First-principles data

Formula	Symmetry	Case	Theory	Result	experiment
monoclinic Sr3Pt4Zn4 intermetallic	C2/m, no. 12	Ga replacing Zn (4-fold site), 1 in 12	r²SCAN	unit-cell parameter a 6.085 angstrom; unit-cell parameter b 25.96 angstrom; lattice parameter c 4.309 angstrom; average of the 4 shortest interatomic distances from the doping site 2.521 angstrom; ΔV/V (per-atom volumes) 0.110 %	-
NaCd4As3	R-3m	Ga substituting for Cd (4-fold site), 1 in 16	r²SCAN	unit-cell parameter a 4.491 angstrom; lattice parameter c 33.51 angstrom; average of the 4 shortest interatomic distances from the doping site 2.581 angstrom; ΔV/V (per-atom volumes) -0.423 %	-
monoclinic Ga5AlAs3Sb3	Pm, no. 6	-	GGA-PBEsol	unit-cell parameter a 7.246 angstrom; unit-cell parameter b 4.174 angstrom; lattice parameter c 10.21 angstrom	-
Ta2Nb3V2N7	P3m1	Cl substituting for N (site 4 of 7), 4.76% Cl	r²SCAN	unit-cell parameter a 2.921 angstrom; lattice parameter c 19.83 angstrom; average of the 6 shortest interatomic distances from the doping site 2.330 angstrom; ΔV/V (per-atom volumes) 2.167 %	-
delafossite AgInO2	R-3m	Ga substituting for Ag, 1 in 7	r²SCAN	unit-cell parameter a 3.295 angstrom; lattice parameter c 18.84 angstrom; average of the 2 shortest interatomic distances from the doping site 1.999 angstrom; ΔV/V (per-atom volumes) 0.090 %	-
rhombohedral TaSSe	R3m, no. 160	-	r2SCAN+D3(BJ)	unit-cell parameter a 3.385 angstrom; lattice parameter c 18.84 angstrom; mass per unit volume 7.779 g/cm3; average nearest-neighbor distance 2.508 angstrom; average interlayer spacing 6.281 angstrom	-
Co2Pd7Ni5	P3m1	-	r²SCAN	unit-cell parameter a 2.675 angstrom; lattice parameter c 29.55 angstrom	-
monoclinic GeSb4S7	P21/m, no. 11	P replacing S (site 6 of 7), 1 in 28	r2SCAN+rVV10	unit-cell parameter a 11.38 angstrom; unit-cell parameter b 3.798 angstrom; lattice parameter c 13.96 angstrom; average of the 3 shortest interatomic distances from the doping site 2.481 angstrom; ΔV/V (per-atom volumes) -0.073 %	-
hexagonal strontium platinum silicide (SrPt3Si2)	P63/mmc, no. 194	-	r²SCAN	unit-cell parameter a 4.197 angstrom; lattice parameter c 14.58 angstrom	-
NiSn2	Pnma	-	r²SCAN	unit-cell parameter a 5.059 angstrom; unit-cell parameter b 4.069 angstrom; lattice parameter c 11.70 angstrom; mass per unit volume 8.169 g/cm3; average nearest-neighbor distance 2.602 angstrom; shortest interatomic distance 2.575 angstrom	-
triclinic Ag2ZnSnSTe3	P1, no. 1	-	r²SCAN	unit-cell parameter a 8.723 angstrom; unit-cell parameter b 11.47 angstrom; lattice parameter c 11.50 angstrom	-
orthorhombic Ag2GeS3	Cmc21, no. 36	-	r²SCAN	unit-cell parameter a 11.82 angstrom; unit-cell parameter b 7.039 angstrom; lattice parameter c 6.451 angstrom	a = 11.79, b = 7.075, c = 6.342 Å (powder XRD refinement, on the paper's own axes)
monoclinic BaAu12 intermetallic	C2/m, no. 12	-	GGA-PBEsol	unit-cell parameter a 10.94 angstrom; unit-cell parameter b 9.399 angstrom; lattice parameter c 5.622 angstrom	-
tetragonal yttrium scandium nitride (Y3Sc4N7)	I4mm, no. 107	-	r²SCAN	unit-cell parameter a 3.325 angstrom; lattice parameter c 32.66 angstrom	-
monoclinic Ga7NP3As3	Cm, no. 8	Si replacing P (site 2 of 3), 1 in 9	r²SCAN	unit-cell parameter a 6.648 angstrom; unit-cell parameter b 3.840 angstrom; lattice parameter c 22.14 angstrom; average of the 4 shortest interatomic distances from the doping site 2.361 angstrom; ΔV/V (per-atom volumes) 0.394 %	-
Mg8AuAl2	Immm	-	r²SCAN	unit-cell parameter a 4.805 angstrom; unit-cell parameter b 6.578 angstrom; lattice parameter c 14.29 angstrom	-